Crystal  Space group  Case  Functional  Remark  Result  observed
magnesite (MgCO₃)  No. 167  -4.5% uniaxial strain along [1-100]  ωB97X  -  calculated direct band gap 12.98 eV  -
ScGaAl₂N₄  No. 10  -  r2SCAN  -  heat of formation -1.29 eV atom⁻¹  -
Y2Se2S  P-1  -  PBEsol  -  static dielectric constant ε0 17.3  -
VW₃Se₇Te  No. 156  -  rVV10  -  heat of formation -0.43 eV atom⁻¹  -
Ti  P6/mmm  -  PBEsol  -  lowest optical phonon frequency at Γ (imaginary shown as negative) 139.1 cm⁻¹; basal-plane ρe-ph at 300 K 50.60 μΩ-cm; phonon-limited resistivity along the c axis at 300 K 49.26 μΩ-cm; electron-phonon interaction constant lambda 0.463; electron mean free path (EMFP) at 300 K 3.173 nm  Ti (P63/mmc): resistivity 45.35 μΩ cm (single crystal, in the basal plane, 273 K), electron–phonon coupling constant 0.38 (empirical, from tunnelling, Tc and specific heat); Ti (hexagonal, P63/mmc): resistivity 48 μΩ cm (single crystal, along c, 298 K)
CdInPSe  No. 160  -  PBEsol  without LO-TO splitting  maximum zone-center phonon frequency (no LO-TO splitting) 303 cm⁻¹  -
CaTiPt₂Ga  No. 119  -  r2SCAN  without LO-TO splitting  maximum zone-center phonon frequency (no LO-TO splitting) 259 cm⁻¹  -
MgTiIrAl  No. 216  +2.4% biaxial strain in the (001) plane  TASK  -  calculated band-gap energy 1.19 eV  -
Rb₂AgRhH₆  No. 164  -4.5% biaxial strain in the (0001) plane  r2SCAN+D3(BJ)-ATM  without LO-TO splitting  maximum zone-center phonon frequency (no LO-TO splitting) 1855 cm⁻¹  -
Sc₂NS  No. 160  -  PBEsol  -  heat of formation -1.98 eV atom⁻¹  -
SrCaI4  P2/m  +2% biaxial strain in the (100) plane, other dimensions held  rev-vdW-DF2  without LO-TO splitting  maximum zone-center phonon frequency (no LO-TO splitting) 181 cm⁻¹  -
Ag2PtF6  R-3  -  LDA  doubtful: it relaxed to a cell whose proportions differ from the given one's by over 8%; without LO-TO splitting  maximum zone-center phonon frequency (no LO-TO splitting) 574 cm⁻¹  -
ScAuSn  No. 186  -  LDA  -  density of states within about 0.2 eV of the Fermi energy 0.258 states/eV per atom  -
Hf₂TiS₂Se₄  No. 156  -  rVV10  -  second-order elastic constant C33 44.00 GPa; second-order elastic constant C44 11.07 GPa; VRH Poisson's ratio 0.239  -
SrEuPt2Ge6  Amm2  -  PBEsol+U  -  total magnetic moment per atom 0.70 Bohr magnetons per atom  -
InAlO₃  No. 155  -  mBJ  doubtful  hole eff. mass (directional harmonic avg.) 1.477 mₑ  -